DFT results

Formula & Symmetry & Case & Method & Remark & Volume [Å^3/atom] & measured \\
\hline
TiP & Fm-3m & started as C2/m & DFT-LDA & - & 15 & - \\
GaAlNP & Pmm2 & biaxial ε_∥ = -1%, (001) plane & SevenNet-l3i5 (machine-learned potential) & - & 15 & - \\
B1 CdS & - & starting from the Pmmn structure & DFT-LDA & - & 19 & CdS (F-43m): volume = 24.81 Å³/atom (diffraction) \\
t-HfO2 & - & biaxial ε_∥ = -3.6%, (001) plane & DFT-LDA & - & 10 & unstrained HfO2 (P21/c): volume = 11.53 Å³/atom (diffraction) \\
W2MoReS8 & Imm2 & -2.4% uniaxial strain along [100] & GFN1-xTB (tight binding) & doubtful: it relaxed to a cell whose proportions differ from the given one's by over 8% & 17 & - \\
cesium sodium aluminum chloride (Cs2NaAlCl6) & Fm-3m & - & DFT (PBEsol) & - & 27 & - \\
AgInTe2 & P-4m2 & - & DFT (PBEsol) & - & 33 & AgInTe2 (I-42d): volume = 33.02 Å³/atom (diffraction) \\
low cristobalite (SiO2) & - & - & DFT (PBE) & - & 14 & volume = 14.11 Å³/atom (10 K, diffraction) \\
olivine LiMnPO4 & - & biaxial ε_∥ = +2.4%, (001) plane & PET-OMat-S (machine-learned potential) & - & 12 & unstrained LiMnPO4 (Pnma): volume = 10.81 Å³/atom (diffraction) \\
NaCl-type LiBr & - & at a pressure of 15 GPa & RPBE & - & 16 & LiBr (Fm-3m) at ambient pressure: volume = 20.81 Å³/atom (diffraction) \\
CaFeF4 & I4/mcm & +2.4% biaxial strain in the (001) plane & MACE-MPA-0 (machine-learned potential) & - & 14 & - \\
tantalum phosphide (TaP) & P-6m2 & - & optB88-vdW & - & 16 & - \\
ordered Sn0.5Ge0.5F4 & C2/m & - & r2SCAN+rVV10 & - & 12 & - \\
Al2CO & P-6m2 & at a pressure of 9 GPa & DFT-LDA & - & 10 & - \\
TiO & Pm-3m & - & SevenNet-l3i5 (machine-learned potential) & - & 11 & TiO (Fm-3m): volume = 9.89 Å³/atom (diffraction) \\
YLuSi2O7 & C2 & - & DFT (PBEsol) & - & 13 & - \\